Simulation summary

| compound | symmetry | theory | remark | highest zone-center phonon [cm-1] | observed |
|---|---|---|---|---|---|
| cubic NbIrBa2O6 | Fm-3m | r2SCAN+rVV10 | without LO-TO splitting | 784 | - |
| monoclinic SnPb2BrF5 | Cm | r2SCAN+rVV10 | without LO-TO splitting | 378 | - |
| trigonal ZnCuYP2 | P3m1 | DFT-r2SCAN | without LO-TO splitting | 340 | - |
| Ba3O2Te | Immm | DFT-r2SCAN | without LO-TO splitting | 346 | - |
| monoclinic B2SO6 | C2 | r2SCAN+rVV10 | without LO-TO splitting | 1307 | - |
| monoclinic Ta2Hg2O7 | C2/c | DFT-r2SCAN | without LO-TO splitting | 946 | - |
| Zn2GeO4 | I-42m | DFT-r2SCAN | without LO-TO splitting | 757 | Zn2GeO4 (R-3): highest zone-centre phonon = 802 cm⁻¹ (micro-Raman) |
| NaAgY2S4 | P2/m | DFT-r2SCAN | without LO-TO splitting | 287 | - |